V2WTi2C5 (R-3m) | PBEsol | crystallographic density D<sub>x</sub> 7.730 g/cm3 | mean NN distance 2.109 Å | length of lattice vector a 2.994 Å | length of lattice vector c 36.65 Å | average of the 6 shortest interatomic distances from the Ti site 2.131 Å
AuNi<sub>3</sub>In<sub>2</sub> (P-6m2) | PBEsol | crystallographic density D<sub>x</sub> 10.25 g/cm3 | mean NN distance 2.568 Å | length of lattice vector a 5.117 Å | length of lattice vector c 4.307 Å | average of the 9 shortest interatomic distances from the Au site 2.722 Å
C15 ScAl<sub>2</sub> | PBEsol | crystallographic density D<sub>x</sub> 3.082 g/cm3 | mean NN distance 2.814 Å | length of lattice vector a 7.527 Å | average of the 16 shortest interatomic distances from the Sc site 3.155 Å; vs observed: density = 3.017 g/cm³ (X-ray density), a = 7.58 Å (Cu2Mg type)
LiMgAuSn (F-43m) | PBEsol | crystallographic density D<sub>x</sub> 8.017 g/cm3 | mean NN distance 2.858 Å | length of lattice vector a 6.600 Å | average of the 8 shortest interatomic distances from the Au site 2.858 Å; vs observed: a = 6.465 Å (diffraction)
NaY<sub>3</sub>S<sub>3</sub>TeSe (P-6) | PBEsol | crystallographic density D<sub>x</sub> 2.925 g/cm3 | mean NN distance 2.618 Å | length of lattice vector a 9.541 Å | length of lattice vector c 4.267 Å | average of the 3 shortest interatomic distances from the Na site 2.592 Å
PbZn<sub>4</sub>S<sub>5</sub> (R3m) | PBEsol | crystallographic density D<sub>x</sub> 4.862 g/cm3 | mean NN distance 2.365 Å | length of lattice vector a 3.833 Å | length of lattice vector c 50.66 Å | mean distance between the S site and its first-shell neighbors 2.332 Å
Co2PtNi (Pmmm) | r²SCAN | crystallographic density D<sub>x</sub> 12.78 g/cm3 | mean NN distance 2.448 Å | length of lattice vector a 2.593 Å | unit cell dimension b 3.643 Å | length of lattice vector c 5.110 Å | average of the 12 shortest interatomic distances from the Co site 2.576 Å
ThCr2Si2-type BaCo<sub>2</sub>As<sub>2</sub> | PBE | crystallographic density D<sub>x</sub> 6.753 g/cm3 | mean NN distance 2.549 Å | length of lattice vector a 3.971 Å | length of lattice vector c 12.63 Å | average of the 4 shortest interatomic distances from the Co site 2.334 Å; vs observed: a = 3.954, c = 12.641 Å (ThCr2Si2-type body-centered tetragonal, 300 K, powder XRD)
SnS2 (Fd-3m), +1.5% biaxial strain in the (001) plane | PBE | crystallographic density D<sub>x</sub> 4.078 g/cm3 | mean NN distance 2.589 Å | minimum distance from Sn to its nearest neighbors 2.589 Å | distance from Sn to its farthest first-shell neighbor 2.619 Å | out-of-plane strain normal to (001) -1.373 %; vs observed: unstrained SnS2 (berndtite, P-3m1): density = 4.5 g/cm³ (synthetic)
LN (P4/mbm) | PBEsol | crystallographic density D<sub>x</sub> 4.378 g/cm3 | mean NN distance 2.045 Å | length of lattice vector a 5.356 Å | length of lattice vector c 3.910 Å | shortest Nb–X distance (X any atom) 1.955 Å; vs observed: LiNbO3 (ilmenite, R3c): density = 4.628 g/cm³ (single crystal)
AuAg (Pm-3m) | PBE | crystallographic density D<sub>x</sub> 14.04 g/cm3 | mean NN distance 2.861 Å | length of lattice vector a 3.303 Å | shortest Au–X distance (X any atom) 2.861 Å
CrNbAs<sub>2</sub>Cl<sub>2</sub> (P2/m) | PBEsol | crystallographic density D<sub>x</sub> 5.336 g/cm3 | mean NN distance 2.432 Å | length of lattice vector a 5.916 Å | unit cell dimension b 3.301 Å | length of lattice vector c 6.505 Å | β (conventional cell) 116.4 deg